Simulation summary

Task: estimate the r²SCAN+D3(BJ)-ATM result for a neutral Ta-on-W antisite in W2Ta3 (Fmmm) (35-atom cell).
Answer: electronic density of states near the Fermi level (within about 0.4 eV) 0.869 states/eV per atom

Task: estimate the PET-OMat-S (machine-learned potential) result for the (111) fluorite-type nickel disilicide surface (15.7 Å thick layer).
Answer: specific surface energy 1.1 J/m^2

Q: What does r²SCAN give for Ir on the Pt site (Ir$_{\mathrm{Pt}}$) in Pt$_{2}$B (P6$_{3}$/mmc) (doped with 25% iridium)?
A: The electronic density of states near the Fermi level (within about 0.4 eV) is 0.474 states/eV per atom.

Q: What does r²SCAN give for Pd$_{3}$Pt$_{2}$NiSiGe$_{2}$ (Pm)?
A: The mean bond length at the Ge site for 9-fold coordination is 2.578 Å and the mean bond length at the Si site for 9-fold coordination is 2.530 Å.

Task: estimate the PET-OMAD-S (machine-learned potential) result for the (010) ordered Zr$_{0.5}$Ti$_{0.5}$N surface (Pmmn) (8.8 Å thick layer).
Answer: specific surface energy 1.3 J/m^2

Q: What does GGA-PBEsol give for the (110) PbLi$_{2}$Sn surface (Fm-3m) (5.0 Å thick layer)?
A: The specific surface energy is 0.5 J/m^2.

Q: What does GGA-PBE give for CdZnO2 (P3m1)?
A: The elastic tensor component C$_{44}$ is 20.85 GPa, the polycrystalline Poisson's ratio ν (Hill average) is 0.383, the longitudinal sound speed in the polycrystalline material is 4.800 km s⁻¹, the polycrystalline transverse sound velocity is 2.089 km s⁻¹ and the Debye characteristic temperature from elastic data is 288.1 K.

Task: estimate the GGA-PBEsol result for the (001) surface of α-PbO2-type SnO2 (Pbcn) (10.5 Å film).
Answer: electron affinity χ 6.7 eV
In the lab, SnO2 (P42/mnm) shows an electron affinity of 4.45 eV.

Task: estimate the GGA-PBEsol result for the (0001) hcp cadmium metal surface (P6$_{3}$/mmc) (13.2 Å thick layer).
Answer: specific surface energy 0.3 J/m^2
In experiments on Cd (phase not stated), the mean surface energy is 0.675 J/m² (563 to 573 K).

Q: What does PW91 give for the (110) TiCrH surface (Amm2) (8.7 Å thick layer) (remark: doubtful)?
A: The electronic density of states near the Fermi level (within about 0.2 eV) is 0.855 states/eV per atom.

Task: estimate the EAM (force field) result for L10 AgAu (P4/mmm).
Answer: compression modulus 137 GPa

Q: What does r²SCAN give for LaYAl6 (P-6m2)?
A: The average volume per atom is 21 Å3/atom.

Task: estimate the GGA-PBEsol result for the (10-10) EuIn$_{2}$Bi$_{2}$ surface (P-3m1) (4.6 Å thick layer).
Answer: net magnetic moment μ 1.4 μB/atom

Q: What does PET-MAD-S 1.6+D3(BJ) (machine-learned potential) give for BiSb$_{3}$Se$_{2}$Te$_{4}$ (R3m)?
A: The polycrystalline shear modulus in the Voigt-Reuss-Hill approximation is 19.07 GPa, the isotropic Young's modulus in the Voigt–Reuss–Hill (VRH) scheme is 48.23 GPa, the elastic tensor component C$_{11}$ is 67.91 GPa, the elastic tensor component C$_{12}$ is 21.77 GPa, the elastic tensor component C$_{13}$ is 22.33 GPa and the elastic tensor component C$_{33}$ is 44.67 GPa.

Task: estimate the GGA-PBEsol result for Zn on the Al site (Zn$_{\mathrm{Al}}$) in ordered In$_{0.75}$Al$_{0.25}$P (P-42m) (1-in-4 doping, with -2.4% equibiaxial strain parallel to (001)) (remark: doubtful).
Answer: substitution energy E$_{sub}$ 1.2 eV

Q: What does PBE0@PBE give for MoSSe (P-3m1)?
A: The theoretical E$_{g}$ is 1.7 eV.
When MoSSe (Janus 1H monolayer, P3m1) is measured, the optical gap is 1.75 eV (monolayer, 77 K, photoluminescence).

Task: estimate the GGA-PBE result for a neutral vacancy on the Hg sublattice (V$_{\mathrm{Hg}}$) (2-fold site) in ordered Cd$_{0.5}$Hg$_{0.5}$Te (P1) (24 atoms/cell).
Answer: average outward relaxation of the first-neighbor shell around the defect 0.542 Å and maximum host-atom displacement 1.031 Å

Task: estimate the HSE06+D3(BJ) result for Zn on the In site (Zn$_{\mathrm{In}}$) in ordered In$_{0.5}$Al$_{0.5}$N (R3m) (1 out of 7).
Answer: theoretical largest energy gap near the Fermi level 1.913 eV and theoretical HOMO-LUMO gap 0.000 eV
Experiment gives In0.5Al0.5N (alloy, wurtzite, P63mc) an optical gap of 2.56 eV (film, sputtered on sapphire, degenerate n-type 10^20-10^21 cm-3, Burstein-Moss shifted).

Task: estimate the GGA-PBE result for the (110) PtAl$_{4}$ surface (I4/m) (8.8 Å thick layer).
Answer: electronic density of states near the Fermi level (within about 0.2 eV) 0.395 states/eV per atom

Q: What does optB86b-vdW give for Ge2SSe (P21/m)?
A: The ΔH$_{f}$ is -0.4 eV/atom.

Task: estimate the AM05 result for the (10-11) Sb$_{3}$In$_{2}$ surface (P-3m1) (7.1 Å thick layer).
Answer: electronic density of states near the Fermi level (within about 0.2 eV) 0.266 states/eV per atom

Task: estimate the GGA-PBEsol result for the (11-20) surface of Li2SbNbO6 (R-3) (10.3 Å film).
Answer: average nearest-neighbor distance ⟨d$_{NN}$⟩ 1.924 Å, z$_{max}$ − z$_{min}$ of the slab's atomic positions 9.863 Å and smallest interatomic separation 1.764 Å

Task: estimate the GGA-PBEsol result for a neutral vacancy on the Zn sublattice (V$_{\mathrm{Zn}}$) (3-fold site) in Zn$_{2}$PBr (R3m) (28 atoms/cell) (remark: doubtful).
Answer: cell spin magnetic moment 0.207 μB and highest spin moment of any atom 0.022 μB

Q: What does vdW-DF-cx give for the (100) Sr$_{4}$BiSb surface (I4mm) (5.0 Å thick layer)?
A: The VBM depth below vacuum is 0.8 eV.